rhombohedral MoTe2 in R3m, no. 160 / HSE06+D3 / calculated direct band gap: 1.66 eV / calculated SOC-corrected band gap: 0.88 eV / ρ_calc: 8.43 g cm⁻³ / energy above the lowest-energy combination of other phases: 8 meV per atom; vs measured: MoTe2 (2H (α), P63/mmc): density 7.8 g/cm³; MoTe2 (P63/mmc): smallest direct gap 1.06 eV (roughly, as the A exciton's energy, at an unstated temperature, by spectroscopic ellipsometry, on exfoliated multilayer flakes); MoTe2 (phase not stated): band gap 1.0 eV (bulk)
hexagonal YAlO3 in P6_3cm, no. 185, temperature: 300 / DFT-r2SCAN / c-axis phonon thermal conductivity κ_ph at T = 300 K (Boltzmann transport equation, r²SCAN meta-GGA): 11.47 W m-1 K-1; vs measured: YAlO3 (orthorhombic, Pnma): thermal conductivity 11 W/(m K)